crystal & space group & case & experimental value & method & result \\
\hline
In4Al3P6As & R3m & Hg substituting for In (site 1 of 4), 1 in 12 & - & DFT-r2SCAN & lattice constant a 4.055 Å; lattice constant c 70.03 Å; mean distance from the doped site to its 4 nearest neighbours 2.551 Å; change in volume per atom -0.231 % \\
titanite-type CaGe2O5 & C2/c & Cd substituting for Ca, 25% Cd & - & DFT-HSE06 & lattice constant a 6.588 Å; lattice constant b 8.753 Å; lattice constant c 6.925 Å; mean distance from the doped site to its 7 nearest neighbours 2.411 Å; change in volume per atom -0.159 % \\
YCd2SbO6 & R3 & P substituting for Sb, 1 in 4 & - & DFT-r2SCAN & lattice constant a 5.539 Å; lattice constant c 14.35 Å; mean distance from the doped site to its 6 nearest neighbours 1.762 Å; change in volume per atom -3.482 % \\
Si2Ti & P21/m, #11 & - & Si2Ti (Fddd): density 4 g/cm³ (300 K) & DFT-r2SCAN & lattice constant a 3.528 Å; lattice constant b 3.563 Å; lattice constant c 6.984 Å; density 4.066 g/cm³; mean distance to the nearest neighbour 2.489 Å; mean distance from Si to its 8 nearest neighbours 2.585 Å \\
1T-NbS2 & P-3m1 & - & NbS2 (P-3m1): a = 3.42, c = 5.938 Å (film, 293 K, synchrotron powder XRD) & r2SCAN+D3(BJ) & lattice constant a 3.371 Å; lattice constant c 5.882 Å \\
HfMgZn11 & P-1, #2 & Al_Zn center (next to 10 Zn), site fraction 1/22 & - & DFT-r2SCAN & lattice constant a 5.285 Å; lattice constant b 6.580 Å; lattice constant c 6.683 Å; mean distance from the doped site to its 10 nearest neighbours 2.637 Å; change in volume per atom 0.602 % \\
Y4IrTe3 & Cmmm & Lu substituting for Y (next to 2 Ir and 4 Te), 1 in 16 & - & DFT-r2SCAN & lattice constant a 8.847 Å; lattice constant b 12.28 Å; lattice constant c 4.213 Å; mean distance from the doped site to its 6 nearest neighbours 3.053 Å; change in volume per atom -0.321 % \\
Pb2SeTe & P2/m, #10 & - & - & DFT-r2SCAN & lattice constant a 7.774 Å; lattice constant b 4.494 Å; lattice constant c 11.02 Å \\
K2O2Pd & Cmc21, #36 & Sr_K center (18-fold site), site fraction 1/12 & - & DFT-r2SCAN & lattice constant a 3.189 Å; lattice constant b 10.66 Å; lattice constant c 9.684 Å; mean distance from the doped site to its 2 nearest neighbours 2.461 Å; change in volume per atom -0.333 % \\
DyNi2P2 & I4/mmm, #139 & - & - & DFT-PBEsol & lattice constant a 3.798 Å; lattice constant c 9.399 Å \\
AlB2-type B2Sc & - & - & a = 3.146, c = 3.518 Å (hexagonal) & DFT-r2SCAN & lattice constant a 3.143 Å; lattice constant c 3.525 Å \\
Chevrel-phase Mo6Se8Y & - & Br_Se center (next to 3 Mo and 1 Y), site fraction 1/16 & - & DFT-r2SCAN & lattice constant a 9.513 Å; lattice constant c 11.87 Å; mean distance from the doped site to its 4 nearest neighbours 2.671 Å; change in volume per atom 0.360 % \\
BiPd2 & P-62m, #189 & Ag_Pd center (13-fold site), site fraction 1/18 & - & DFT-r2SCAN & lattice constant a 7.734 Å; lattice constant c 3.306 Å; mean distance from the doped site to its 13 nearest neighbours 3.079 Å; change in volume per atom 1.254 % \\
orthorhombic BaO3Ti & - & Ir_Ti center, site fraction 1/6 & - & DFT-PBEsol & lattice constant a 3.972 Å; lattice constant b 5.616 Å; lattice constant c 5.619 Å; mean distance from the doped site to its 6 nearest neighbours 2.002 Å; change in volume per atom -1.210 % \\
Sb4Y2Zn & P-4m2, #115 & Bi_Sb center (site 3 of 3), site fraction 1/16 & - & DFT-r2SCAN & lattice constant a 4.292 Å; lattice constant c 10.08 Å; mean distance from the doped site to its 2 nearest neighbours 2.728 Å; change in volume per atom 0.463 % \\
Mg3Ga & R-3m & Ge substituting for Ga (site 1 of 2), 1 in 8 & - & DFT-r2SCAN & lattice constant a 6.097 Å; lattice constant c 29.81 Å; mean distance from the doped site to its 12 nearest neighbours 3.039 Å; change in volume per atom -0.228 % \\